- Zr₂InC (R-3m): MACE-MPA-0 (machine-learned potential) incompressibility 111 GPa [measured: Zr2InC (MAX phase, P63/mmc): bulk modulus = 127 GPa]
- Ir₄N (Pm-3m): PBEsol incompressibility 338 GPa
- TiNbC₂ (P-6m2): HSE06 incompressibility 239 GPa
- HgZn₅S₆ (P3m1): Stillinger-Weber (force field) incompressibility 78 GPa
- NaAgLiRhH₆ (P3m1): PBEsol incompressibility 19 GPa
- AlGeTe2 (R-3m): HSE06 incompressibility 58 GPa
- Sr₂PdPtGe₆ (Amm2): HSE06 incompressibility 83 GPa
- Ta₃Au₂ (I4/mmm): PBEsol incompressibility 216 GPa
- Ru3Pd3Ge2Si (Amm2): MACE-MPA-0 (machine-learned potential) (remark: doubtful: it relaxed to a cell whose proportions differ from the given one's by over 8%) incompressibility 169 GPa
- CsRb₂TlCl₆ (R3): HISS incompressibility 15 GPa
- rocksalt RbH (Fm-3m): r2SCAN incompressibility 12 GPa [measured: bulk modulus = 10 GPa (powder, high-pressure X-ray diffraction)]
- NaBeP (P-6m2): PBEsol incompressibility 53 GPa